First-principles data

Crystal  Space group  Case  expt.  Method  Result
wurtzite MgTe  P63mc  -2.4% biaxial strain in the (0001) plane  unstrained MgTe (P63mc): volume = 32.42 Å³/atom (diffraction)  PET-MAD-S 1.6 (machine-learned potential)  volume per atom 32.8 Å³/atom
intermetallic Mg₇Nb  Fm3̄m  -  -  RPBE  calculated VBM–CBM gap 0.00 eV
Ga3AlSb4  R3m  -  -  WC  ΔH_f -0.13 eV atom⁻¹
lutetium fluoride LuF₃  P3̄m1  -1.2% uniaxial strain along [0001]  -  PBE+D3  volume per atom 14.0 Å³/atom
CaF2-type CoSi₂  -  -3% biaxial strain in the (001) plane, other dimensions held  -  vdW-DF  N(E) within ~0.2 eV of E_F 0.352 states/eV per atom; mean magnitude of the group velocity on the Fermi surface 7.312 10⁵ m/s; strain energy 25.85 meV per atom; average in-plane stress (σ_xx + σ_yy)/2 (tensile > 0) -11.35 GPa
lutetium scandium tantalum oxide LuScTa₂O₈  P2  +0.8% biaxial strain in the (001) plane  -  MACE-MPA-0 (machine-learned potential)  strain energy 1.282 meV per atom; average in-plane stress (σ_xx + σ_yy)/2 (tensile > 0) 2.063 GPa
Pt1 S3 Se3 Sn2  Cm  +2.4% biaxial strain in the (001) plane  -  rVV10  volume per atom 23.9 Å³/atom
Sr2ZrPbO6  P4/mmm  -  -  PBE  volume per atom 15.1 Å³/atom